rutile TiO2 with 1 Zr for Ti in 8 formula units, (110) film at +2% biaxial strain, space group Cm, the ideal rutile cell's axes a ≤ b / GGA-PBEsol (remark: not checked against measurements; for one orientation of the dopants) / a-axis length 4.657 Å / b lattice parameter 4.657 Å / cell length c 3.040 Å / formula-unit volume 32.94 Å3 / max(abs(α − 90°), abs(β − 90°), abs(γ − 90°)) 2.5 degrees
wurtzite-type AlN with strontium substituted on 4.17% and zirconium on 4.17% of the cation sites, unstressed, disorder represented by a single Al44Sr2Zr2N48 quasirandom cell / HSE06 hybrid DFT (remark: not checked against measurements) / cell length a 3.164 Å / c-axis length 5.019 Å
layered hexagonal phase of AlN with a scandium cation fraction of 4.17%, constrained to stay flat, unstressed, disorder represented by a single Al46Sc2N48 quasirandom cell / DFT-LDA / cell length a 3.294 Å / c-axis length 4.116 Å
RbAu5 in P6/mmm / r2SCAN meta-GGA / cell length a 5.865 Å / unit cell dimension c 4.439 Å; vs observed: a = 5.76, c = 4.448 Å (diffraction)
SrAu3In3 intermetallic in Pmmn, c > b > a / r2SCAN meta-GGA / cell length a 4.568 Å / b-axis lattice constant 7.847 Å / unit cell dimension c 9.171 Å; vs observed: a = 4.553 Å (X-ray diffraction, on the paper's own axes)
rock salt Al0.75Sc0.25N with Gd on 8.33% of the cation sites, stress-free, one quasi-random Al32Sc12Gd4N48 cell / GGA-PBEsol (remark: not checked against measurements) / cell length a 4.270 Å
rock salt AlN with Mg on 25% of the cation sites and Ta on 12.5% of the cation sites, stress-free, one quasi-random Al30Mg12Ta6N48 cell / r2SCAN+rVV10 (remark: not checked against measurements) / cell length a 4.169 Å
rutile-type TiO2 with 2 substitutional N and 1 vacancy, both on the O sublattice, per 8 formula units, lowest-energy configuration found, zero stress, space group Imm2, ideal rutile axes a ≤ b / r2SCAN+rVV10 (remark: not checked against measurements) / a-axis length 4.607 Å / b lattice parameter 4.607 Å / cell length c 2.994 Å / formula-unit volume 31.76 Å3 / max(abs(α − 90°), abs(β − 90°), abs(γ − 90°)) 1.8 degrees
rocksalt-structured GaN with 16.7% of its cation sites taken by Mg and 8.33% by Nb, unstressed, disorder represented by a single Ga36Mg8Nb4N48 quasirandom cell / r2SCAN+rVV10 (remark: not checked against measurements) / cell length a 4.259 Å
RuAl intermetallic in Pm-3m, P = 4 GPa, hydrostatic and constant / RPBE / cell length a 3.001 Å; vs observed: RuAl (Pm-3m) at ambient pressure: a = 2.992 Å (diffraction)
rutile TiO2 supercell (8 formula units) with 4 Al and 4 Ta substituting for Ti atoms, most favorable arrangement found, cell and ions relaxed, space group P-421m, axes referred to ideal rutile, a ≤ b / r2SCAN+rVV10 (remark: not checked against measurements) / a-axis length 4.558 Å / b lattice parameter 4.558 Å / cell length c 2.958 Å / formula-unit volume 30.73 Å3
w-GaN, (0001)-oriented film, -3% biaxial strain / GGA-PBEsol (remark: not checked against measurements) / cell length a 3.087 Å / c-axis length 5.262 Å